Computed values

At the PBE level, Li4I3Cl in Pm-3m shows a unit cell dimension a of 5.857 Å, a theoretical density of 3.668 g/cc and a mean nearest-neighbor separation of 2.929 Å.
According to PBEsol, TaNbO5 in Pm has a unit cell dimension a of 3.841 Å, a b-axis lattice constant of 3.855 Å, a c of 6.772 Å, a theoretical density of 6.096 g/cc, a mean nearest-neighbor separation of 1.923 Å and a conventional unit-cell parameter β of 106.0 deg.
At the PBE level, In6PAs3Sb2 in P3m1 (-2.4% equibiaxial strain in (0001)) shows a unit cell dimension a of 3.967 Å, a c of 21.63 Å, a theoretical density of 6.695 g/cc, a mean nearest-neighbor separation of 2.842 Å and an ε⊥ (normal to the (0001) plane) of 2.716 %.
At the PBE+U level, Li5Sn2Mn5O12 in C2 shows a unit cell dimension a of 5.393 Å, a b-axis lattice constant of 9.337 Å, a c of 10.30 Å and a conventional unit-cell parameter β of 100.7 deg.
At the PBEsol level, Mn2FeTe3 in R-3c (-1.5% equibiaxial strain in (0001)) shows a unit cell dimension a of 6.998 Å, a c of 15.74 Å, a theoretical density of 8.185 g/cc, a mean nearest-neighbor separation of 2.634 Å, a shortest Te–neighbor distance in the first coordination shell of 2.658 Å and a longest Te bond length in the first coordination shell of 2.708 Å.
At the PBEsol level, Cd2SeTe in Pmc21 shows a unit cell dimension a of 4.458 Å, a b-axis lattice constant of 7.681 Å, a c of 7.276 Å, a theoretical density of 5.750 g/cc, a mean nearest-neighbor separation of 2.685 Å and a shortest interatomic distance involving Cd of 2.642 Å.
At the PBEsol level, TaNb3O8 in C2/m (at 5 GPa) shows a unit cell dimension a of 9.809 Å, a b-axis lattice constant of 5.721 Å, a c of 4.894 Å, a theoretical density of 7.106 g/cc, a mean nearest-neighbor separation of 1.995 Å and a shortest O–neighbor distance in the first coordination shell of 1.987 Å.
According to r2SCAN, rocksalt BaSe (under 0.5 GPa) has a unit cell dimension a of 6.644 Å, a theoretical density of 4.898 g/cc, a mean nearest-neighbor separation of 3.322 Å, a shortest Ba–neighbor distance in the first coordination shell of 3.322 Å, a longest Ba bond length in the first coordination shell of 3.322 Å and a dilatation ΔV/V of -1.253 %. As measured, BaSe (B1, Fm-3m) at ambient pressure has a density of 5.02 g/cm³. As measured, BaSe (rock salt, Fm-3m) at ambient pressure has a = 6.59 Å.
According to PBEsol, TaNbNi2Al4 in Cm (+2.25% equibiaxial strain in (001)) has a unit cell dimension a of 9.128 Å, a b-axis lattice constant of 3.849 Å, a c of 7.369 Å, a theoretical density of 7.088 g/cc, a mean nearest-neighbor separation of 2.629 Å and a shortest Ni–neighbor distance in the first coordination shell of 2.604 Å.
According to PBE+U, MgMn7Cr4O16 in C2 has a unit cell dimension a of 8.956 Å, a b-axis lattice constant of 8.333 Å, a c of 8.529 Å and a conventional unit-cell parameter β of 90.00 deg.
At the PBE level, Ge3Si3N8 in R3 (+1% [0001] uniaxial strain) shows a unit cell dimension a of 9.422 Å, a c of 5.853 Å, a theoretical density of 4.585 g/cc, a mean nearest-neighbor separation of 1.776 Å, a shortest Si–neighbor distance in the first coordination shell of 1.746 Å and a longest Si bond length in the first coordination shell of 1.799 Å.
At the PBEsol level, marcasite-type OsAs2 (+1% equibiaxial strain in (010)) shows a unit cell dimension a of 5.482 Å, a b-axis lattice constant of 6.170 Å, a c of 3.040 Å, a theoretical density of 10.98 g/cc, a mean nearest-neighbor separation of 2.445 Å and a shortest Os–neighbor distance in the first coordination shell of 2.445 Å. Experiment gives OsAs2 (Pnnm) a = 5.412, b = 6.19, c = 3.013 Å (on the paper's own axes). Experiment gives unstrained OsAs2 (loellingite, Pnnm) a density of 11.191 g/cm³.